{"compound": "hexagonal CaO (calcia)", "space_group": "P6₃/mmc, No. 194", "measured": "CaO (Fm-3m): volume = 13.94 Å³/atom (298 K, diffraction)", "method": "r²SCAN", "volume [Å³/atom]": 16}
{"compound": "monoclinic LiGe₂VO₆", "space_group": "P2₁/c, No. 14", "measured": "ordered moment = 1.14 μB (monoclinic pyroxene, antiferromagnetic, powder, for V, neutron scattering)", "method": "r2SCAN+U", "largest atomic moment [μB]": 1.50, "magnetisation [T]": 0.00, "lead of parallel spins over the best other order [meV per magnetic atom]": -9}
{"compound": "hexagonal Rb-Pt compound Rb₂Pt", "space_group": "P6₃/mmc, No. 194", "method": "r²SCAN", "volume [Å³/atom]": 34}
{"compound": "UFeB4", "space_group": "Pbam", "method": "r²SCAN", "formation energy [eV/atom]": -0.5}
{"compound": "Mg5ZnAs4", "space_group": "C2", "method": "r2SCAN+rVV10", "volume [Å³/atom]": 22}
{"compound": "Ba2SiTe4", "space_group": "P21/m", "measured": "density = 5.22 g/cm³ (monoclinic)", "method": "r²SCAN", "density [g/cm³]": 5.09, "energy above competing phases [meV/atom]": 35, "cohesive energy [eV/atom]": 3.80}
{"compound": "rhombohedral Ni-Ir-Zn-Ga compound NiIrZnGa", "space_group": "R3m, No. 160", "method": "r²SCAN", "volume [Å³/atom]": 13}
{"compound": "VCoNi", "space_group": "Imm2", "system": "no spin", "method": "r²SCAN", "shear modulus [GPa]": 68, "Young's modulus [GPa]": 186}
{"compound": "monoclinic CoPt₄SnSe₁₂ (cobalt platinum tin selenide)", "space_group": "C2/m, No. 12", "system": "no spin", "method": "r2SCAN+rVV10", "density [g/cm³]": 8.21, "cohesive energy [eV/atom]": 4.05, "states at Fermi level [per eV per atom]": 0.202}
{"compound": "tetragonal MoWNb₂Ba₄O₁₂", "space_group": "I4₁/amd, No. 141", "method": "r²SCAN", "density [g/cm³]": 7.35, "energy above competing phases [meV/atom]": 53, "cohesive energy [eV/atom]": 6.33, "states at Fermi level [per eV per atom]": 0.07}
{"compound": "tetragonal NaTlO₂ (sodium thallium oxide)", "space_group": "I4₁/amd, No. 141", "method": "AFQMC on cohesion (with the RPA's size correction)", "cohesive energy by AFQMC [eV per atom]": 3.43, "share of the cohesive energy that comes from correlation [%]": 56}
{"compound": "hexagonal BaPtO₃ (barium platinate)", "space_group": "P6₃mc, No. 186", "method": "mBJ", "calculated excess of the least direct gap over the band gap in mBJ [eV]": 0.03}